Computed values

Calculations on C₅H₄N₂Se₂ [P2₁/m, monoclinic] (+1% biaxial strain parallel to (010)) with HSE06+D3(BJ) yield a volume of 11.9 Å³ per atom. With rev-vdW-DF2, we obtain for SnO (tin(II) oxide) [Pca2₁, orthorhombic] an incompressibility of 16 GPa. In the lab, SnO (P4/nmm) shows a bulk modulus of 35 GPa. Calculations on V₁₀SrO₁₅ [Cmce, orthorhombic] (under uniaxial strain of +3% in the [010] direction) with MACE-MPA-0 (machine-learned potential) yield a volume of 11.5 Å³ per atom. As measured, unstrained V10SrO15 (Cmce) has a volume of 10.29 Å³/atom (diffraction). With r²SCAN+D3(BJ), we obtain for PbAl₂BaO₆ [R3̄, rhombohedral] a calculated Eg^dir of 3.521 eV. With HSE06+D3, we obtain for CO₂ (carbon dioxide) [Pa3̄, cubic] (at 6 gigapascals) a CBM effective mass of 0.80 m₀. Calculations on GeSi₁₀C₅ [P3m1, trigonal] (at 8 gigapascals) with GFN1-xTB (tight binding) yield a mean density of states in a window of roughly ±0.4 eV centred on EF of 0.263 states/eV per atom. Calculations on LiO₂Cl [P4₂/ncm, tetragonal] with rev-vdW-DF2 yield a G_VRH of 7.71 GPa, a Hill-averaged Young's modulus of 20.68 GPa, an elastic constant C11 of 32.67 GPa, an elastic constant C12 of 20.88 GPa and an elastic constant C13 of 16.86 GPa. With PBEsol+DMFT, we obtain for Sn₃Mn₁₃ [Pm3̄m, cubic] a largest persistent d-electron local moment in the paramagnet of 3.543 μB and a largest unscreened (instantaneous) d-shell local moment of 3.692 μB.